Computed values

* orthorhombic BiScF6 in Imma: PBE magnetization M 0.00 μB/atom
* orthorhombic Mg2Zn2TeSe3 in Fmm2: HSEsol calculated minimum direct band gap 2.54 eV, calculated E_g^SOC 2.37 eV, calculated density 4.42 g cm⁻³, energy relative to the most stable decomposition products 57 meV/atom
* Li4VO4Cl in P21: HSE06 calculated minimum direct band gap 5.42 eV
* monoclinic BiSiS3 in P2_1/c: r2SCAN+rVV10 magnetization M 0.00 μB/atom
* trigonal magnesium fluorozirconate (MgZrF6) in P-31c: r2SCAN0 calculated E_g 10.62 eV
* rhombohedral La2Co15Al2 in R-3m: r²SCAN formation energy -0.06 eV atom⁻¹
* monoclinic TlI7 in P2_1/m: r2SCAN+rVV10 calculated density 5.23 g cm⁻³, E_coh per atom 1.70 eV atom⁻¹
* BaTc2CAs2 in P4/mmm: the learned potential PET-MAD, at its own relaxed structure and not DFT's MLIP-optimized volume 18.92 Å^3/atom, formation energy (MLIP relaxation, no DFT) -0.433 eV atom⁻¹, energy above the convex hull after relaxation with a machine-learned potential alone 170 meV/atom
* tetragonal CsCuBr2 in I-42d: r²SCAN formation energy -1.18 eV atom⁻¹
* tetragonal Dy3Tl2 in P4/mbm: PBE cell volume per atom 29.2 Å^3/atom
* monoclinic Eu(OH)2Cl in P2_1/m: the Hubbard-I limit (on PBEsol, with multiplets scaled to measurement) valency of the lanthanide ion within Hubbard-I 3, E_CT (VB → 4f) 3.25 eV
* Tl2HgF6 in F-43m: r²SCAN formation energy -1.82 eV atom⁻¹